First-principles data

HgZn3Se3Te (P3m1) by hybrid DFT (HSE06) → lowest optical phonon at the zone centre (negative if imaginary) 23.09 cm⁻¹
famatinite (Cu3SbS4), ε = +2% along [100], all other strain components zero by DFT (r2SCAN) → lowest optical phonon at the zone centre (negative if imaginary) 73.22 cm⁻¹
SiO2 (Cc), (010) biaxial strain, ε = +1.6% by DFT-PBEsol → lowest optical phonon at the zone centre (negative if imaginary) 21.25 cm⁻¹, mean electronic relative permittivity 2.186, long-wavelength refractive index (mean over directions) 1.478; vs observed: unstrained SiO2 (phase not stated): electronic permittivity 2.3 (from n squared); unstrained SiO2 (tridymite, Cc): refractive index 1.47 (at 589 nm, average over directions)
HfTiZnIn (P4mm) by DFT-PBEsol → lowest optical phonon at the zone centre (negative if imaginary) 92.39 cm⁻¹
MgPd3Pt2 (P-3m1) by EAM (force field) → lowest optical phonon at the zone centre (negative if imaginary) 64.92 cm⁻¹
Ti6NiAs2 (P-62m) by DFT-PBEsol → lowest optical phonon at the zone centre (negative if imaginary) 149.3 cm⁻¹, resistivity from phonons at 300 K (in the basal plane) 140.8 μΩ cm, resistivity from phonons at 300 K (along c) 25.09 μΩ cm, electron-phonon coupling constant λ 0.474, electrons' mean free path at 300 K 2.816 nm
MgTa2O6 (C2/m) by DFT-PBEsol → lowest optical phonon at the zone centre (negative if imaginary) -93.76 cm⁻¹, long-wavelength refractive index (mean over directions) 2.040; vs observed: MgTa2O6 (P42/mnm): refractive index 2.07 (in the basal plane, direct focusing in a polarizing microscope)
wolframite-type MgWO4 (P2/c), under +1.12% shear between [100] and [010] by DFT (r2SCAN) → lowest optical phonon at the zone centre (negative if imaginary) 97.93 cm⁻¹, mean electronic relative permittivity 4.100, long-wavelength refractive index (mean over directions) 2.025; vs observed: unstrained MgWO4 (P2/c): refractive index 1.988 (at 633 nm, least principal value, prism coupler)
MnAl5 (P-62m) by DFT (r2SCAN) → lowest optical phonon at the zone centre (negative if imaginary) 180.2 cm⁻¹
ZrNi6Al (P4/mmm), at a pressure of 4 GPa by DFT-PBEsol → lowest optical phonon at the zone centre (negative if imaginary) 148.4 cm⁻¹
Ti3PtSe8 (P-3m1) by rVV10 → lowest optical phonon at the zone centre (negative if imaginary) 18.65 cm⁻¹
AuCd-type MoPt, under +1.2% shear between [010] and [001] by PET-OMAD-S (machine-learned potential) → lowest optical phonon at the zone centre (negative if imaginary) 94.79 cm⁻¹